DFT results

According to HISS+SOC, ScZr4TaSi4 (space group P4/m, tetragonal) has an electronic DOS in a window of about ±0.2 eV centered on the Fermi energy of 0.485 states/eV per atom.
According to PET-OMat-S (machine-learned potential), Hf3TiSn2 (space group Fmm2) (remark: without LO-TO splitting) has a highest phonon wavenumber at q = 0 (without LO–TO splitting) of 259 cm⁻¹.
According to HSE06, Mg4Hg2Se4TeS (space group Cm, monoclinic) has a computed bandgap energy of 1.39 eV.
According to PBEsol, divanadium pentoxide (space group Cc, monoclinic) has a formation energy per atom of -2.32 eV atom⁻¹. In the lab, V2O5 (Pmmn) shows a formation enthalpy of -373 kcal/mol (298 K).
At the LDA level, hydrogen iodide (space group Cmc21, orthorhombic) (at 1 GPa) shows an atomic volume of 21.8 Å^3/atom. Experiment gives HI (C2/c) at ambient pressure a volume of 28.91 Å³/atom (diffraction).
At the SOGGA11-X level, low quartz (silicon(IV) oxide) (+1% uniaxial deformation along [0001]) shows a computed lowest direct bandgap of 9.916 eV. Experimentally, unstrained SiO2 (P42/mnm) has an optical gap of 8.75 eV (single crystal, 290 K, optical absorption threshold).
According to MACE-MPA-0 (machine-learned potential), Cd3AsClI2 (space group Pm, monoclinic) has a formation energy per atom of -0.64 eV atom⁻¹.
At the r2SCAN level, ThNBr (space group P4/nmm) (-0.5% biaxial strain in the (001) plane) shows a lowest zone-center optical phonon frequency (negative if imaginary) of 70.32 cm⁻¹.
At the SevenNet-0 (machine-learned potential) level, Ni2PtPd (space group P4/mmm, tetragonal) shows a lowest zone-center optical phonon frequency (negative if imaginary) of 103.8 cm⁻¹.
According to HISS, trititanium tetranitride (space group R-3m, rhombohedral) has a computed lowest direct bandgap of 0.971 eV.
At the HSE06 level, YFe2Ga2C (space group P4/mmm, tetragonal) ((001)-plane biaxial strain: +3%) shows a lowest zone-center optical phonon frequency (negative if imaginary) of 131.0 cm⁻¹.
At the HSE06 level, Sc4InGaN6 (space group P2/m, monoclinic) shows an atomic volume of 11.2 Å^3/atom.
According to HSE06, CaAgZnSi2 (space group I-4m2, tetragonal) ((001)-plane biaxial strain: +3%) has an atomic volume of 19.5 Å^3/atom.
At the r2SCAN+D4 level, RbO2Cl (space group Cmcm, orthorhombic) ((001)-plane biaxial strain: +0.5%) shows an ε(0) of 5.4.
According to WC, SrCaBi3 (space group C2/c) (remark: doubtful: it includes the strain energy of another functional's geometry) has a formation energy per atom of -0.71 eV atom⁻¹.
According to PBEsol, CdZnSi2SbP3 (space group P1, triclinic) (remark: doubtful) has an ε(0) of 14.9.
At the r2SCAN level, CsKWO2F4 (space group Cm, monoclinic) ((001)-plane biaxial strain: +3%, cell clamped out of plane) (remark: without LO-TO splitting) shows a highest phonon wavenumber at q = 0 (without LO–TO splitting) of 885 cm⁻¹.
According to HSE06, CaAlSiN3 (space group P21) (remark: without LO-TO splitting) has a highest phonon wavenumber at q = 0 (without LO–TO splitting) of 922 cm⁻¹.
According to r2SCAN, Ag2CdGeS4 (space group I-4, tetragonal) has an atomic volume of 23.1 Å^3/atom.
At the PBEsol0 level, NaLiNb2O4 (space group P-6m2, hexagonal) ((2,2) superlattice) (remark: doubtful: differences from other cells or methods may come from unequal k-meshes, smearings or other settings) shows a computed bandgap energy of 3.08 eV.
According to r2SCAN, GaGe3C3N (space group Pm) (remark: without LO-TO splitting) has a highest phonon wavenumber at q = 0 (without LO–TO splitting) of 784 cm⁻¹.
According to r2SCAN+rVV10, LiNiBr4 (space group I-4, tetragonal) (remark: not the ground state; doubtful: it relaxed to a cell whose proportions differ from the given one's by over 8%) has a formation energy per atom of -0.98 eV atom⁻¹.
According to rev-vdW-DF2, Cd3ZnS4 (space group P-43m, cubic) has an atomic volume of 24.2 Å^3/atom.
According to SevenNet-0 (machine-learned potential), Heusler NbRu2Al (+1% uniaxial deformation along [111]) (remark: without LO-TO splitting) has a highest phonon wavenumber at q = 0 (without LO–TO splitting) of 270 cm⁻¹.